Calculated properties

DFT (r2SCAN) predicts that Ta8CN7 [Pm] (-3% uniaxial strain along [100]) has a longest distance from N to its first shell of neighbours of 2.161 Å and a mean transverse strain of 1.094 %.
DFT (r2SCAN) gives HfN [P6$_{3}$/mmc, no. 194] (-1% equibiaxial strain in (0001)) (remark: doubtful) a mean Fermi velocity of 5.010 10⁵ m/s.
PET-OMAD-S+D3(BJ) (machine-learned potential) predicts that Pb2ZrTiO6 [P4mm] (-0.75% uniaxial strain along [100]) has a volume of 13.0 Å³ per atom.
PET-OMAD-S (machine-learned potential) predicts that GeZr4O10 [I4/mmm] (at 4 GPa) has a volume of 10.4 Å³ per atom.
PET-OMat-S (machine-learned potential) predicts that Ni$_{2}$CoFe$_{4}$ [R-3m, no. 166] has a volume of 11.4 Å³ per atom.
BLYP+SOC predicts that ZrSiCSn [P3m1, no. 156] (using the GeSiCSn cell parameters) has a density of states within about 0.4 eV of the Fermi level of 0.569 states/eV per atom.
DFT (PBEsol) predicts that ordered Ga$_{0.5}$Al$_{0.5}$N [P3m1, no. 156] has an electron effective mass of 0.23 electron masses.
GW (G0W0@LDA) predicts that h-BN [P63/mmc] (at 6 GPa) has a theoretical smallest direct gap of 4.303 eV. As measured, BN (hexagonal (layered), P63/mmc) has a smallest direct gap of 6.42 eV (film, 300 K, photocurrent excitation spectroscopy).
PBE+D3(BJ) gives β-NaS [P6$_{3}$/mmc, no. 194] (under biaxial strain of +3% in the (0001) plane, other dimensions fixed) an electron effective mass of 0.58 electron masses.
DFT (PBE) predicts that SnBaS$_{2}$ [R-3m, no. 166] has a volume of 29.6 Å³ per atom. Experiment gives SnBaS2 (P21/c) a volume of 28.57 Å³/atom (diffraction).
MACE-MPA-0 (machine-learned potential) predicts that TaBiBa$_{2}$O$_{6}$ [Amm2, no. 38] (remark: without LO-TO splitting) has a highest zone-center phonon of 748 cm⁻¹.
GW (G0W0@PBE) gives Ru$_{4}$Ge$_{3}$C [R3, no. 146] (remark: doubtful: the step to a band edge, which was taken from another method's bands, may not hold here) a theoretical band gap of 0.18 eV.
DFT (PBE) gives a 2D form of FeI$_{2}$ (+1% equibiaxial in-plane strain) (remark: not the ground state) a mean distance to the nearest neighbour of 2.837 Å, a height between the outermost atoms of 3.196 Å, a shortest distance from Fe to its first shell of neighbours of 2.837 Å and a longest distance from Fe to its first shell of neighbours of 2.837 Å.
DFT (PBEsol) gives Na$_{3}$SbAs$_{2}$Cl$_{2}$ [Fmm2, no. 42] a density of 3.620 g/cm³, a mean distance to the nearest neighbour of 2.761 Å, a lattice constant a of 9.107 Å, a lattice constant b of 11.98 Å, a lattice constant c of 6.920 Å and a mean distance from the Cl site to its 6 nearest neighbours of 2.911 Å.
DFT (PBE) gives Si$_{8}$C$_{7}$Ge [Pm, no. 6] (under biaxial strain of +2% in the (100) plane, other dimensions fixed) a density of states within about 0.4 eV of the Fermi level of 0.073 states/eV per atom, an energy relative to the unstrained cell of 12.20 meV/atom and a mean in-plane stress, positive in tension of 8.169 GPa.
PBE+U gives Mn$_{2}$KO$_{3}$ [R-3m, no. 166] a volume of 17.3 Å³ per atom.
MACE-MPA-0 (machine-learned potential) predicts that LaNi2Zn [P63/mmc] (+3% biaxial strain in the (10-10) plane, other dimensions held) has an energy relative to the unstrained cell of 15.94 meV/atom and a mean in-plane stress, positive in tension of 4.707 GPa.
DFT (PBEsol) predicts that Nb$_{3}$TaBi$_{2}$Ge$_{4}$Sb$_{2}$ [I4mm, no. 107] has a volume of 19.3 Å³ per atom.
DFT (r2SCAN) predicts that ordered W$_{0.75}$Mo$_{0.25}$O$_{3}$ [Cm, no. 8] (under uniaxial strain of +2.4% in the [100] direction, other dimensions fixed) has a theoretical smallest direct gap of 1.714 eV.
DFT (LDA) predicts that NiAg [P4/mmm, no. 123] (+2.4% [001] uniaxial strain) has a density of states within about 0.2 eV of the Fermi level of 1.506 states/eV per atom, a mean Fermi velocity of 2.500 10⁵ m/s, a spin polarisation near the Fermi level of -39.03 % and a largest spin moment on one atom of 0.198 μB.
hybrid DFT (HSE06) gives HfZrSe4 [C2/m] (-3% uniaxial strain along [100]) (remark: doubtful: the step to a band edge, which was taken from another method's bands, may not hold here) a theoretical smallest direct gap of 0.683 eV.
DFT (LDA) gives Al$_{3}$InC$_{3}$ [P-6m2, no. 187] (under uniaxial strain of +1% in the [0001] direction, other dimensions fixed) a mean distance to the nearest neighbour of 2.006 Å, a shortest distance from C to its first shell of neighbours of 1.950 Å and a longest distance from C to its first shell of neighbours of 2.137 Å.
DFT (PBE) predicts that ZrHfSi$_{2}$O$_{8}$ [I-4m2, no. 119] has a theoretical smallest direct gap of 5.018 eV.
DFT (LDA) gives Sb$_{2}$Ga$_{2}$PAs$_{3}$ [R3m, no. 160] a density of states within about 0.2 eV of the Fermi level of 0.282 states/eV per atom.